First-principles data

As measured, VB (Cmcm) has a volume of 9.16 Å³/atom (295 K, diffraction).
Task: estimate the DFT-PBE result for cubic vanadium monoboride in Fm-3m.
Answer: volume per atom 9.8 Å³/atom

Task: estimate the DFT-r2SCAN result for orthorhombic KNaCuAs in Pmma.
Answer: net magnetization 0.00 μB/atom

Task: estimate the r²SCAN+rVV10 result for monoclinic IrIBr2 in C2/m.
Answer: formation energy -0.32 eV atom⁻¹

As measured, La2O3 (C-form, Ia-3) has an optical gap of 5.6 eV (film, onset of strong absorption, UV absorption edge).
Q: What does DFT-PBE give for hexagonal lanthanum sesquioxide in P-3m1 (no spin)?
A: The calculated E_g^dir is 3.96 eV.

Q: What does DFT-r2SCAN give for orthorhombic Li2BaP2O7 in Cmm2?
A: The calculated E_g^dir is 5.86 eV.

Task: estimate the DFT-r2SCAN result for OsBeB3 in R3m.
Answer: ρ 9.08 g/cm³, cohesive energy of the solid 6.00 eV atom⁻¹ and total DOS at the Fermi energy 0.52 per eV per atom

Task: estimate the DFT-HSE06 result for orthorhombic calcium tetraborate in Pmn21.
Answer: calculated VBM–CBM gap 8.54 eV

Experimentally, CsSb(PO4)2 (P-3) has a volume of 15.50 Å³/atom (293 K, diffraction).
Q: What does DFT-PBE give for trigonal CsSb(PO4)2 in P-3?
A: The volume per atom is 16.5 Å³/atom.